Within r²SCAN+rVV10, the Tb3Se4(332) surface (space group I-43d) is found to have a γ_surf of 0.8 J/m².
An arsenic dopant on a tellurium site in CuGaTeSe (space group I2_12_12_1) was studied in a hydrogen-like model (on r²SCAN+rVV10's band mass) (remark: a hydrogen-like estimate), where its EA − EV equals 0.03 eV and its distance of the deepest charge transition level from the closer band edge equals 0.03 eV.
Within r²SCAN, Ti4Zn2O (space group C2/m) is found to have a theoretical density of 5.67 g cm⁻³, an energy above the lowest-energy combination of other phases of 41 meV/atom, an E_coh of 4.47 eV atom⁻¹ and a DOS at EF of 0.74 per eV per atom.
Heusler ScCu2Ga (space group Fm-3m) was studied in r²SCAN, where its theoretical density equals 6.97 g cm⁻³, its energy above the lowest-energy combination of other phases equals 21 meV/atom, its E_coh equals 4.06 eV atom⁻¹ and its DOS at EF equals 0.32 per eV per atom.
ErPdPb (space group P-62m) was studied in r²SCAN, where its formation energy equals -0.8 eV atom⁻¹.
Within r²SCAN, TiIr2 (space group Cmmm) is found to have a √⟨v_F²⟩ of 5.14 10⁵ m/s, an ωp,a of 3.86 eV, a plasma energy along the b direction of 5.71 eV and an ωp,c of 5.61 eV.
KSnO2 (space group P-1) was studied in HSE06, where its theoretical band gap Eg equals 3.6 eV.
Within r²SCAN, ordered CeSe0.5S0.5 (space group P4/mmm) (remark: the magnetic order is undecided) is found to have a largest local moment of 1.06 Bohr magnetons, a saturation magnetization of 0.00 T and an abs((N_↑ − N_↓)/(N_↑ + N_↓)) at EF of 0.00 %.
Ba4CoNbO8 (space group Cmmm) was studied in r²SCAN, where its shear modulus equals 48 GPa and its E equals 124 GPa.
Within r²SCAN, BaPd(NO2)4·H2O (space group P2_1/c) is found to have an atomic volume of 13 Å^3/atom.
Within r²SCAN+U, MnSeO3 (space group P21/c) is found to have a largest local moment of 4.20 Bohr magnetons, a saturation magnetization of 0.00 T and an energy by which FM order is favored over the best competing order of -7 meV per magnetic atom. In experiments on MnSeO3 (Pnma), the ordered moment is 4.64 μB (for Mn, 2.6 K, neutron powder diffraction).
Within HSE06, hexagonal GdInO3 is found to have a theoretical smallest direct gap of 3.67 eV.
Fe9Ga7O24 (space group P1) was studied in r²SCAN+U, where its largest local moment equals 3.92 Bohr magnetons, its saturation magnetization equals 0.00 T and its energy by which FM order is favored over the best competing order equals -141 meV per magnetic atom.
Within r²SCAN, the 2H Cu3Al martensite(102) surface is found to have a γ_surf of 1.6 J/m².
Within r²SCAN, the Sc6Zr2N(20-21) surface (space group P-3m1) is found to have a γ_surf of 1.4 J/m².
LaNi2Si (space group R-3m) was studied in r²SCAN, where its shear modulus equals 29 GPa and its E equals 80 GPa.